{"compound": "ZnTe", "space_group": "P6₃/mmc, No. 194", "system": "using the MnTe cell parameters", "method": "GGA-PBE", "density of states within about 0.2 eV of the Fermi level [states/eV per atom]": 0.298, "mean Fermi velocity [10⁵ m/s]": 4.555}
{"compound": "Pd₃YB", "space_group": "Pm3̄m, No. 221", "method": "LDA", "density of states within about 0.2 eV of the Fermi level [states/eV per atom]": 0.615}
{"compound": "WTaS₄", "space_group": "P6̄m2, No. 187", "system": "-2% biaxial strain parallel to (0001)", "method": "r²SCAN", "density of states within about 0.2 eV of the Fermi level [states/eV per atom]": 0.373}
{"compound": "cubic TaC", "expt.": "shear modulus 220 GPa (B1, 300 K), Young's modulus 560 GPa, C11 595 GPa (B1, single crystal, ultrasonics), C12 150 GPa (B1, single crystal, neutron data)", "method": "GGA-PBE", "density of states within about 0.2 eV of the Fermi level [states/eV per atom]": 0.322, "mean Fermi velocity [10⁵ m/s]": 9.402, "shear modulus (Hill average) [GPa]": 226.8, "Young's modulus (Hill average) [GPa]": 553.0, "elastic constant C11 [GPa]": 738.6, "elastic constant C12 [GPa]": 123.0}
{"compound": "Hf3ZrC4", "space_group": "Cmmm", "system": "+3% uniaxial strain along [100]", "method": "GGA-PBEsol", "density of states within about 0.2 eV of the Fermi level [states/eV per atom]": 0.148, "energy relative to the unstrained cell [meV/atom]": 14.26, "uniaxial stress, positive in tension [GPa]": 12.37}
{"compound": "MoSiC2", "space_group": "P3m1", "method": "LDA", "density of states within about 0.2 eV of the Fermi level [states/eV per atom]": 0.431}
{"compound": "TaAs", "space_group": "F4̄3m, No. 216", "method": "PW91", "density of states within about 0.2 eV of the Fermi level [states/eV per atom]": 1.229, "mean Fermi velocity [10⁵ m/s]": 2.774}
{"compound": "PtWSe4", "space_group": "P2/m", "system": "at 2 GPa", "method": "optB88-vdW", "density of states within about 0.2 eV of the Fermi level [states/eV per atom]": 0.562}
{"compound": "Ir2FeSn", "space_group": "Fm-3m", "method": "LDA", "density of states within about 0.2 eV of the Fermi level [states/eV per atom]": 1.460, "mean Fermi velocity [10⁵ m/s]": 1.726, "spin polarisation near the Fermi level [%]": -72.75, "largest spin moment on one atom [μB]": 2.760}
{"compound": "antiperovskite Sc3AlC", "space_group": "Pm-3m", "system": "on the lattice of Sc3GaC", "method": "WC", "remark": "doubtful", "density of states within about 0.2 eV of the Fermi level [states/eV per atom]": 0.215}
{"compound": "TiMoCSn", "space_group": "Pmm2, No. 25", "system": "at a pressure of 1.5 GPa", "method": "LDA", "density of states within about 0.2 eV of the Fermi level [states/eV per atom]": 1.049}
{"compound": "TaWSe2Te2", "space_group": "P-6m2", "method": "PBE+D3(BJ)", "density of states within about 0.2 eV of the Fermi level [states/eV per atom]": 0.829}
{"compound": "TaV2CN2", "space_group": "P3m1", "system": "on the lattice of TaNb2CN2", "method": "GGA-PBE", "density of states within about 0.2 eV of the Fermi level [states/eV per atom]": 0.651, "spin polarisation near the Fermi level [%]": -5.69, "largest spin moment on one atom [μB]": 0.125}
{"compound": "cubic Ti₃Sb", "system": "uniaxial strain ε = -2.4% along [001]", "method": "GGA-PBE", "density of states within about 0.2 eV of the Fermi level [states/eV per atom]": 1.679, "energy relative to the unstrained cell [meV/atom]": 5.189, "uniaxial stress, positive in tension [GPa]": -3.936}
{"compound": "FeMnBa₂O₆", "space_group": "P4/mmm, No. 123", "system": "+1% biaxial strain parallel to (001)", "method": "GGA-PBEsol", "density of states within about 0.2 eV of the Fermi level [states/eV per atom]": 0.306, "spin polarisation near the Fermi level [%]": 53.22, "largest spin moment on one atom [μB]": 2.688, "mean in-plane stress, positive in tension [GPa]": 2.809}
{"compound": "ScN", "space_group": "Fm3̄m, No. 225", "system": "using the TiN cell parameters", "method": "r2SCAN+rVV10", "density of states within about 0.2 eV of the Fermi level [states/eV per atom]": 0.020, "shear modulus (Hill average) [GPa]": 254.2, "Young's modulus (Hill average) [GPa]": 636.4, "elastic constant C11 [GPa]": 913.9, "elastic constant C12 [GPa]": 184.0, "elastic constant C44 [GPa]": 198.8}
{"compound": "Heusler SnMnNi₂", "method": "r²SCAN", "density of states within about 0.2 eV of the Fermi level [states/eV per atom]": 0.521, "mean Fermi velocity [10⁵ m/s]": 5.635, "spin polarisation near the Fermi level [%]": -24.35, "largest spin moment on one atom [μB]": 3.844}
{"compound": "LaMn2Si2", "space_group": "I4/mmm", "expt.": "ordered moment 2.74 μB (for Mn, 4.2 K, neutron powder diffraction)", "method": "MS2", "density of states within about 0.2 eV of the Fermi level [states/eV per atom]": 0.558, "spin polarisation near the Fermi level [%]": -34.51, "largest spin moment on one atom [μB]": 2.118}
{"compound": "Ta3Ga2", "space_group": "P4/mbm", "method": "rSCAN", "density of states within about 0.2 eV of the Fermi level [states/eV per atom]": 0.300}
{"compound": "HfTiSi2", "space_group": "Pmc21", "method": "GGA-PBEsol", "density of states within about 0.2 eV of the Fermi level [states/eV per atom]": 0.270}
{"compound": "FeMnMo₂", "space_group": "P4/mmm, No. 123", "method": "LDA", "density of states within about 0.2 eV of the Fermi level [states/eV per atom]": 1.291, "mean Fermi velocity [10⁵ m/s]": 2.430, "spin polarisation near the Fermi level [%]": 22.71, "largest spin moment on one atom [μB]": 1.638}
{"compound": "PbAu₂Na₂Ge", "space_group": "Cm, No. 8", "system": "(001)-plane biaxial strain: +4.5%, cell clamped out of plane", "method": "PBE+D3(BJ)", "density of states within about 0.2 eV of the Fermi level [states/eV per atom]": 0.288}
{"compound": "Zn₃Sb₂", "space_group": "Pn3̄m, No. 224", "method": "LDA", "remark": "doubtful", "density of states within about 0.2 eV of the Fermi level [states/eV per atom]": 0.298}
{"compound": "ordered PdGe₀.₂₅Si₀.₇₅", "space_group": "Pm, No. 6", "system": "+3.6% biaxial strain parallel to (001)", "method": "LAK", "density of states within about 0.2 eV of the Fermi level [states/eV per atom]": 0.222}
{"compound": "SnMgAs₂", "space_group": "R3m, No. 160", "system": "uniaxial strain ε = -3% along [0001]", "method": "LDA", "remark": "doubtful", "density of states within about 0.2 eV of the Fermi level [states/eV per atom]": 0.092}
{"compound": "Hf5CN4", "space_group": "R-3m", "system": "+1% uniaxial strain along [0001]", "method": "GGA-PBEsol", "density of states within about 0.2 eV of the Fermi level [states/eV per atom]": 0.283, "energy relative to the unstrained cell [meV/atom]": 1.262, "uniaxial stress, positive in tension [GPa]": 3.622}
{"compound": "CaCu5-type Ni₅La", "space_group": "P6/mmm, No. 191", "system": "at a pressure of 16 GPa", "method": "LDA", "density of states within about 0.2 eV of the Fermi level [states/eV per atom]": 1.089, "largest spin moment on one atom [μB]": 0.000}
{"compound": "CrHfN₂", "space_group": "P4/mmm, No. 123", "method": "GGA-PBEsol", "density of states within about 0.2 eV of the Fermi level [states/eV per atom]": 0.350, "mean Fermi velocity [10⁵ m/s]": 5.750, "spin polarisation near the Fermi level [%]": 22.25, "largest spin moment on one atom [μB]": 2.666}
{"compound": "B2 CuSc", "method": "LDA", "density of states within about 0.2 eV of the Fermi level [states/eV per atom]": 0.652, "mean Fermi velocity [10⁵ m/s]": 4.993}
{"compound": "BiFeO3", "space_group": "R3c", "system": "-1% biaxial strain in the (10-10) plane", "expt.": "unstrained BiFeO3 (perovskite, R3c): ordered moment 3.7 μB (for Fe, neutron diffraction)", "method": "r²SCAN", "density of states within about 0.2 eV of the Fermi level [states/eV per atom]": 0.390, "spin polarisation near the Fermi level [%]": -45.61, "largest spin moment on one atom [μB]": 3.369}
{"compound": "hexagonal InNi₂", "system": "at a pressure of 10 GPa", "method": "GGA-PBE", "remark": "doubtful: the average over energy may be far from the value at the Fermi level itself, and can even change the other way", "density of states within about 0.2 eV of the Fermi level [states/eV per atom]": 0.615}
{"compound": "MoTaS₄", "space_group": "P6̄m2, No. 187", "system": "+2% biaxial strain parallel to (0001)", "method": "optB88-vdW", "density of states within about 0.2 eV of the Fermi level [states/eV per atom]": 0.410}